First-principles data

Q: What does revPBE give for SnSi2Ge3 (space group C222)?
A: The atomic volume is 25 Å^3/atom.

Q: What does revPBE+D3(BJ) give for BaB6 (space group Pm-3m)?
A: The atomic volume is 11 Å^3/atom.
Measurements on it find a volume of 11.11 Å³/atom (diffraction).

Q: What does PET-OMAD-S (machine-learned potential) give for LiLaAg2 (space group P4/mmm) (uniaxial strain ∥ [110]: +1.6%)?
A: The atomic volume is 23 Å^3/atom.

Task: estimate the DFT-LDA result for LaYTe6 (space group Amm2) (+0.5% (001) biaxial strain).
Answer: atomic volume 30 Å^3/atom

Q: What does DFT (PBEsol) give for CdMg4SSe4 (space group Imm2)?
A: The atomic volume is 26 Å^3/atom.

Task: estimate the MACE-MPA-0 (machine-learned potential) result for HfVCrN3 (space group P3m1) (pressurized to 4.5 GPa).
Answer: atomic volume 9 Å^3/atom

Q: What does MACE-MPA-0 (machine-learned potential) give for Ga2AlBSb4 (space group Cm)?
A: The atomic volume is 27 Å^3/atom.

Q: What does DFT (r2SCAN) give for SrPb3 (space group Pm-3m)?
A: The atomic volume is 31 Å^3/atom.
Experiment gives SrPb3 (P4/mmm) a volume of 30.84 Å³/atom (diffraction).

Task: estimate the MACE-MPA-0 (machine-learned potential) result for Ca2FeSnO6 (space group P4/mmm).
Answer: atomic volume 13 Å^3/atom

Q: What does CHGNet 0.3.0 (machine-learned potential) give for Ag3LiS2 (space group Ibam) (uniaxial strain ∥ [100]: -1.5%)?
A: The atomic volume is 22 Å^3/atom.

Task: estimate the DFT (PBE) result for CoPt (space group Pm-3m).
Answer: atomic volume 14 Å^3/atom
When CoPt (P4/mmm) is measured, the volume is 13.34 Å³/atom (diffraction).

Q: What does PBE+D3(BJ) give for Mg2AsCl (space group R3m)?
A: The atomic volume is 26 Å^3/atom.

Q: What does DFT (PBEsol) give for BaZnF4 (space group R-3m) (pressurized to 10 GPa)?
A: The atomic volume is 13 Å^3/atom.
When BaZnF4 (Cmc21) at ambient pressure is measured, the volume is 14.79 Å³/atom (10 K, diffraction).

Q: What does DFT (PBE) give for Ti4MoC5 (space group R-3m) (uniaxial strain ∥ [0001]: +1%)?
A: The atomic volume is 10 Å^3/atom.

Q: What does BLYP+D3 give for KAlTe2 (space group I4/mcm) (+1% biaxial strain in the (001) plane)?
A: The atomic volume is 34 Å^3/atom.

Q: What does DFT (PBEsol) give for Y4InN5 (space group R-3m)?
A: The atomic volume is 14 Å^3/atom.

Task: estimate the DFT (PBEsol) result for Co3Pd (space group Imm2).
Answer: atomic volume 12 Å^3/atom

Task: estimate the DFT (PBEsol) result for cubic SrTiO3 (space group Pm-3m) (at 5 GPa).
Answer: atomic volume 11 Å^3/atom
Experimentally, SrTiO3 (Pm-3m) at ambient pressure has a volume of 11.91 Å³/atom (diffraction).

Task: estimate the DFT (PBE) result for HfZrMoN3 (space group P3m1).
Answer: atomic volume 11 Å^3/atom

Q: What does PET-OMat-S (machine-learned potential) give for YMg3Si2 (space group P6/mmm)?
A: The atomic volume is 21 Å^3/atom.

Q: What does DFT (PBEsol) give for ZrGeO4 (space group I-4m2) (+3% biaxial strain in the (110) plane)?
A: The atomic volume is 13 Å^3/atom.
In the lab, unstrained ZrGeO4 (I41/a) shows a volume of 10.41 Å³/atom (diffraction).

Task: estimate the DFT (PBE) result for Ti6NbN7 (space group R-3m) (uniaxial strain ∥ [0001]: -2.25%).
Answer: atomic volume 10 Å^3/atom

Q: What does DFT (PBEsol) give for NaYPd10 (space group P6/mmm) (uniaxial strain ∥ [0001]: -0.8%)?
A: The atomic volume is 17 Å^3/atom.

Task: estimate the DFT (PBEsol) result for YPtSn2 (space group P4/mmm).
Answer: atomic volume 21 Å^3/atom